First-principles data

We ran r2SCAN meta-GGA on the (110) SnPtSe4 surface (Imma) (10.9 Å thin film) and found that its electron affinity χ is 5.26 eV.

When the (010) surface of Pb2ZrTiO6 (Amm2) (8.0 Å film) is calculated with DFT (PBE), the γ_surf is 0.60 J/m².

When the (010) Cu2NiSn surface (P2_1/m) (8.6 Å thin film) is calculated with DFT (PBEsol), the γ_surf is 1.24 J/m².

When Ni2SbTe2 (P63/mmc) is calculated with rev-vdW-DF2, the electronic DOS in a window of about ±0.4 eV centered on the Fermi energy is 0.539 states/eV per atom.

We ran DFT-LDA on substitutional boron on the nitrogen site (BN) (site 1 of 3) in Zr6CN3 (R3) (1/9 substitution) (remark: doubtful: it includes the strain energy of another functional's geometry) and found that its substitutional energy is 3.73 eV.

When Ta2NbAsC2 (Pm) is calculated with r2SCAN meta-GGA, the cell volume per atom is 14.5 A^3/atom.

We ran MACE-MPA-0 (machine-learned potential) on Fe3Sn (Fm-3m) and found that its cell volume per atom is 13.7 A^3/atom. Measurements on Fe3Sn (P63/mmc) find a volume of 13.98 Å³/atom (diffraction).

We ran PBE+D4 on a two-dimensional (2D) nanosheet of GaTeCl (Pnnm) (2 monolayers) and found that its calculated lowest direct band-gap energy E_dir is 2.256 eV.

We ran DFT (PBEsol) on Zr2Al (I4/mcm) and found that its electronic DOS in a window of about ±0.4 eV centered on the Fermi energy is 1.103 states/eV per atom.

When substitutional phosphorus on the oxygen site (PO) in rhombohedral NaNbO3 (R3c) (1/18 substitution) is calculated with HSE06+D3(BJ) (remark: doubtful), the net spin magnetic moment per cell is 0.111 μ_B and the maximum local spin moment is 0.050 μ_B.

We ran DFT-LDA on a two-dimensional (2D) nanosheet of SbP (Aem2) (1L nanosheet) (remark: doubtful) and found that its ionization potential (IP) is 4.66 eV.

When the (110) AlAs surface (12.2 Å thin film) is calculated with HSE06 hybrid DFT, the ionization potential (IP) is 5.80 eV. In experiments on AlAs (F-43m), the ionisation energy is 6 eV.

When the (11-20) MgHgZnTe3 surface (P3m1) (4.5 Å thin film) is calculated with DFT (PBEsol), the γ_surf is 0.23 J/m².

When the (100) NiPtGeSi surface (Pmn2_1) (7.1 Å thin film) is calculated with DFT (PBEsol), the vacuum work function is 4.83 eV.

We ran DFT-LDA on PbC2O4 (P-1) and found that its heat of formation is -1.35 eV atom⁻¹. As measured, it has a formation enthalpy of -851.4 kJ/mol (298 K).

When the (11-20) AlN surface (4.7 Å thin film) is calculated with HSE06@PBE, the ionization potential (IP) is 6.26 eV. In the lab, AlN (P63mc) shows an ionisation energy of 9.5 eV (air-exposed epitaxial film, unchanged after sputter and anneal, synchrotron ARUPS).

We ran DFT (PBE) on a (110) film of TiO2 (about 10 Å thick, with Se for the outermost O) (remark: doubtful) and found that its electronic DOS in a window of about ±0.2 eV centered on the Fermi energy is 0.266 states/eV per atom.

We ran PBE+D3(BJ) on ZrCl4 (P2/c) and found that its heat of formation is -1.94 eV atom⁻¹. As measured, it has a formation enthalpy of -980 kJ/mol (monoclinic).

When the (110) CsTlClI surface (P4mm) (10.2 Å thin film) is calculated with DFT (PBEsol), the mean distance to the closest neighbouring atom is 3.133 Å, the slab thickness between the outermost nuclei is 6.825 Å and the shortest interatomic contact is 2.831 Å.

When the neutral cadmium vacancy (VCd) in Cd2Sn3O8 (C2/m) (supercell size: 26 atoms) is calculated with DFT-LDA, the calculated widest gap in the density of states around EF is 0.987 eV and the calculated E_LUMO − E_HOMO is 0.000 eV.

We ran PET-OMAD-S (machine-learned potential) on substitutional germanium on the antimony site (GeSb) in B2SbAs (P-4m2) (1/8 substitution) and found that its substitutional energy is -0.28 eV.

We ran PBE0@PBE on ordered AgI0.5Br0.5 (P4/mmm) and found that its calculated electronic band gap is 2.12 eV.

We ran revPBE on the (10-10) hcp Al surface (7.4 Å thin film) and found that its electronic DOS in a window of about ±0.4 eV centered on the Fermi energy is 0.474 states/eV per atom.

We ran MACE-MPA-0 (machine-learned potential) on the (111) Na2Te surface (Fm-3m) (4.1 Å thin film) and found that its γ_surf is 0.22 J/m².